Calculated properties

When LaScO3 (lanthanum scandate) (No. 156) (at a pressure of 8 GPa) is calculated with DFT (PBE), the electron effective mass m* is 1.08 m_e. When ScGa2AlN4 (No. 65) (in the unit cell of ScIn2AlN4) is calculated with DFT (PBEsol) (remark: without LO-TO splitting), the ω_max(Γ) is 548 cm⁻¹. We ran PET-OMAD-S (machine-learned potential) on C15 NbCr2 (No. 227) (biaxially strained by -1.2% in the (001) plane) and found that its energy difference ΔE with respect to the unstrained lattice is 1.269 meV per atom and its average in-plane stress (tensile positive) is -1.364 GPa. We ran DFT (PBEsol) on Zr3TiO8 (No. 25) (remark: doubtful: it includes the strain energy of another functional's geometry) and found that its formation energy is -3.38 eV atom⁻¹. We ran DFT (PBE) on InAlPAs (No. 25) (remark: doubtful) and found that its mean high-frequency relative permittivity is 10.77. We ran DFT (r2SCAN) on LaYIn2O6 (No. 123) (at a pressure of 1.5 GPa) and found that its cell parameter a is 4.103 angstrom, its cell length c is 8.202 angstrom, its volumetric mass density is 6.656 g/cm³, its mean nearest-neighbour (NN) spacing is 2.215 angstrom and its mean bond length between the In site and its 6 nearest neighbours is 2.051 angstrom. We ran MACE-MPA-0+D3(BJ) (machine-learned potential) on an ultrathin sheet of BiSbTe3 (under an in-plane biaxial strain of +0.5%) and found that its lowest ω_opt(Γ) (< 0 if imaginary) is 43.73 cm⁻¹. We ran DFT (PBEsol) on Ti4NbN5 (No. 166) and found that its D(E) averaged from about 0.2 eV below to about 0.2 eV above E_F is 0.431 states/eV per atom. We ran GLLB-SC on Ga2AlN3 (No. 36) (-2.4% (001) biaxial strain, out-of-plane dimension fixed) and found that its electron effective mass m* is 0.26 m_e. We ran DFT (PBE) on K2La2Zr3O10 (I4/mmm) and found that its volumetric mass density is 4.961 g/cm³, its mean nearest-neighbour (NN) spacing is 2.181 angstrom, its cell parameter a is 4.101 angstrom, its cell length c is 31.44 angstrom and its avg. 1NN shell distance (Zr site) is 2.026 angstrom. When AuCu5Sn6 (No. 164) (biaxially strained by -3% in the (10-10) plane) is calculated with DFT (PBEsol), the cell length c is 14.77 angstrom, the volumetric mass density is 9.210 g/cm³, the mean nearest-neighbour (NN) spacing is 2.553 angstrom, the shortest Cu–neighbor distance in the first coordination shell is 2.396 angstrom, the largest Cu–ligand distance in the first coordination shell is 2.701 angstrom and the out-of-plane strain ε_⊥ for the (10-10) orientation is 3.205 %. We ran HSE06@PBE on Sn3GeSi2N8 (No. 5) (+0.8% uniaxial strain parallel to [010]) and found that its calculated band gap E_g is 2.11 eV. We ran PET-MAD-S 1.6 (machine-learned potential) on CoNiGeSi (No. 4) (+3% uniaxial strain parallel to [010]) and found that its energy difference ΔE with respect to the unstrained lattice is 4.351 meV per atom and its uniaxial stress (+ tensile, − compressive) is 3.832 GPa. We ran DFT (PBEsol) on BaCaHf2O6 (No. 123) (remark: doubtful) and found that its hole effective mass m_h* harmonically averaged over directions is 1.207 m_e. When HfZrN2 (No. 187) is calculated with DFT (PBE), the formation energy is -1.37 eV atom⁻¹. When Sr2TiHfO6 (No. 123) is calculated with DFT (PBE), the volume per atom is 13.2 A^3/atom. When Ge3Si3N8 (No. 9) is calculated with r2SCAN+D3(BJ)-ATM, the electron effective mass m* is 0.37 m_e. We ran PET-MAD-S 1.6 (machine-learned potential) on TiWSn4 (No. 43) (biaxially strained by +1.5% in the (001) plane) and found that its energy difference ΔE with respect to the unstrained lattice is 4.955 meV per atom and its average in-plane stress (tensile positive) is 2.413 GPa. When BaFe2ZrO6 (No. 146) is calculated with DFT (PBEsol), the calculated minimum vertical band gap is 0.899 eV. When Zn3TlPAs2 (No. 187) is calculated with TPSS, the calculated band gap E_g is 0.00 eV. We ran GW (G0W0@PBE) on WSSe (No. 164) (+1% uniaxial strain parallel to [11-20]) (remark: doubtful) and found that its calculated band gap E_g is 1.18 eV. Measurements on WSSe (P3m1) find an optical gap of 1.9 eV (film, 1 layer, 0 K, photoluminescence). When hexagonal PtPb is calculated with MACE-MPA-0 (machine-learned potential), the K_0 is 81 GPa. We ran PBE+U on Na2CoGe2O6 (No. 43) and found that its net magnetization is 0.27 μ_B/atom. We ran DFT (PBEsol) on Zr3MoC4 (C2/m) (+3% uniaxial strain along [001]) and found that its cell parameter a is 10.68 angstrom, its unit-cell parameter b is 3.216 angstrom, its cell length c is 5.763 angstrom, its volumetric mass density is 7.135 g/cm³, its mean nearest-neighbour (NN) spacing is 2.263 angstrom and its shortest C–neighbor distance in the first coordination shell is 2.230 angstrom.